| Crystal | Symmetry | System | observed | Theory | Result |
|---|---|---|---|---|---|
| BiYK2S4 | P2/m | - | - | HSE | calculated band gap 2.85 eV |
| Sr6CSeCl6 | P4/mmm | - | - | GGA-PBEsol | volume 28.9 Å³/atom |
| TlSb2 | P6/mmm | on the lattice of TlBi2 | - | TPSS | density of states within about 0.2 eV of the Fermi level 0.524 states/eV per atom |
| americium phosphide (AmP) | Fm-3m | - | a = 5.711 Å | GGA-PBEsol | lattice constant a 5.632 Å; density 10.19 g/cm³; mean distance to the nearest neighbour 2.816 Å |